Calculated properties

According to optPBE-vdW, YAgSSe (P21) has a transverse wave speed cT in a polycrystalline solid of 2.270 km/s and a Debye temperature from elastic wave velocities of 263.0 K.
According to r²SCAN+rVV10, the (100) surface of TiCo4Ge6 (I-42m) (9.1 Å film) has a net magnetic moment μ of 0.3 μ_B/atom.
According to PBEsol+D3, Mg3Zn2In (P4/mmm) has a DOS near EF (about ±0.2 eV) of 0.330 states/eV per atom.
At the DD-r²SCANH level, LiRh4GaO8 (F-43m) shows a computed largest spacing between adjacent energy levels near the Fermi level of 2.758 eV and a computed gap between the highest occupied and lowest unoccupied levels of 2.758 eV.
According to LDA, neutral V_Cu (next to 9 Cu, 2 La and 1 Ni) in LaNiCu11 (P-1) (26-site supercell, all Δμ = 0 relative to the elemental phases) (remark: doubtful: it includes the strain energy of another functional's geometry) has an energy of formation of 1.3 eV.
At the HSE06 level, neutral V_Si in LaAu2GaSi (P4/nmm) (40 atoms per supercell) shows a DOS near EF (about ±0.4 eV) of 0.332 states/eV per atom.
According to r²SCAN, Cu2ZnGeS2Te2 (P1) has a median optical excitation energy of 3.641 eV.
According to r²SCAN, Cd_Sn in Ta3Sn (Pm-3n) (12.5% Cd doping) has a unit cell dimension a of 5.292 Å, a ⟨dNN⟩ (dopant site, 12-fold coordination) of 2.971 Å and an atomic volume change ΔΩ/Ω0 of -0.163 %.
At the r²SCAN+D3(BJ)-ATM level, Rh substituting for In in In2Si2O7 (C2/m) (1 in 8) shows a substitution energy of 3.5 eV.
According to DD-r²SCANH, neutral O_i in InGa5P3As3 (Pmm2) (24 atoms per supercell) has a computed largest spacing between adjacent energy levels near the Fermi level of 1.771 eV and a computed gap between the highest occupied and lowest unoccupied levels of 1.771 eV.
According to r²SCAN, Co2NiPt7Pd2 (I4mm) has a DOS near EF (about ±0.4 eV) of 1.067 states/eV per atom, a spin polarization ratio near the Fermi energy of -37.79 % and a maximum site-projected spin moment of 2.236 Bohr magnetons.
At the HSE06 level, S substituting for Te in Sc6CrTe2 (P-62m) (1 in 6) shows a substitution energy of -0.3 eV.
At the PBEsol level, CdHg2ZnS4 (P3m1) shows an incompressibility of 63 GPa.
According to HSE12s, Zn substituting for Al in Sr2FeAlO6 (P4/mmm) (1 in 4) has a maximum site-projected spin moment of 3.534 Bohr magnetons.
According to HSE06, the Nb3N2(10-11) surface (R-3c) (4.3-Å-thick slab) has a work function of 3.2 eV.
At the PBEsol level, silver indium diselenide (P21) shows an atomic volume of 27 Å³/atom. As measured, AgInSe2 (I-42d) has a volume of 27.00 Å³/atom (diffraction).
According to HSE06, the Mg2HgZnS4(11-20) surface (P3m1) (9.9-Å-thick slab) has an EA of 3.7 eV.
According to vdW-DF2, Fe5CoPt4 (Pmmm) (remark: doubtful: it includes the strain energy of another functional's geometry) has an E_f of 0.0 eV atom⁻¹.
At the r²SCAN+SOC level, a neutral Sr interstitial in Sr2YRh4Sb3 (P-4m2) (30-atom cell) (remark: doubtful: the average over energy may be far from the value at the Fermi level itself, and can even change the other way) shows a DOS near EF (about ±0.4 eV) of 0.545 states/eV per atom.
According to PBEsol, the Ag2HgGeS2Te2(110) surface (Fmm2) (15.0-Å-thick slab) has an EA of 4.5 eV.
According to HSE06, neutral V_Ba (site 2 of 2) in Ba3CaIr2O9 (P-3m1) (30 atoms per supercell) (remark: doubtful) has a total spin magnetic moment of the cell of 4 Bohr magnetons and a maximum site-projected spin moment of 1.473 Bohr magnetons.
At the MACE-MPA-0 (machine-learned potential) level, ScZr5Rh6 (Cmmm) shows a VRH shear modulus G of 32.67 GPa, a VRH Young's modulus of 91.48 GPa, a νH of 0.400, a longitudinal sound speed in the polycrystalline material of 4.757 km/s, a transverse wave speed cT in a polycrystalline solid of 1.940 km/s and a Debye temperature from elastic wave velocities of 250.3 K.
At the PBEsol level, the ZrAuGa(110) surface (Pnma) (5.2-Å-thick slab) shows a work function of 4.4 eV.
At the HSE06 level, Fe8Pt (I4/mmm) (remark: doubtful: it includes the strain energy of another functional's geometry) shows an E_f of -0.1 eV atom⁻¹.
At the PBEsol+DMFT level, Pd_Fe in L12 Fe3Pt (Pm-3m) (1-in-24 replacement) shows a highest long-lived on-site d-electron moment in the paramagnetic (PM) phase of 2.123 Bohr magnetons and an instantaneous d-shell moment (maximum over sites) of 2.567 Bohr magnetons.
According to PBEsol, neutral Ge_S (5-fold site) in Ge6S3SeTe2 (P1) (24-site supercell, all Δμ = 0 relative to the elemental phases) has an energy of formation of 1.5 eV.
At the HSE06 level, Ba2Sb3AsP2 (P1) shows a mixing enthalpy with respect to C2/m BaAs2P and C2/m BaSb2P of 9.994 meV atom⁻¹.
At the PBEsol level, neutral V_Tl in Tl2HgSiSe4 (I-42m) (32-site supercell, all Δμ = 0 relative to the elemental phases) shows an energy of formation of 1.1 eV.
According to HSE12, the KNa2P(100) surface (Pmmn) (4.9-Å-thick slab) has a computed minimum direct band gap of 1.032 eV.
At the r²SCAN level, the Cs2HfCl4Br2(100) surface (C2/m) (12.7-Å-thick slab) shows a surface energy of 0.1 J/m^2.
According to HISS, the SnGeSeTe(010) surface (R3m) (8.3-Å-thick slab) has a computed minimum direct band gap of 1.260 eV.
At the HSE06 level, RuRhNi2 (I-4m2) (remark: doubtful: it includes the strain energy of another functional's geometry) shows an E_f of 0.2 eV atom⁻¹.